Simulation summary

formula; space group; case; theory; result; measured
In1 S1; R3̄m; +4.5% [112̄0]/[0001] shear strain; HSE06+D3; "calculated direct band gap 1.739 eV; strain energy per atom 0.961 meV/atom; shear stress σ_s 0.251 GPa"; unstrained In1 S1 (orthorhombic, Pnnm): smallest direct gap = 2.58 eV (single crystal, 10 K, optical absorption)
Cu1 La1 Mg1 P2; P3m1; (112̄0) in-plane biaxial strain of -2.4%; WC; calculated direct band gap 1.091 eV; -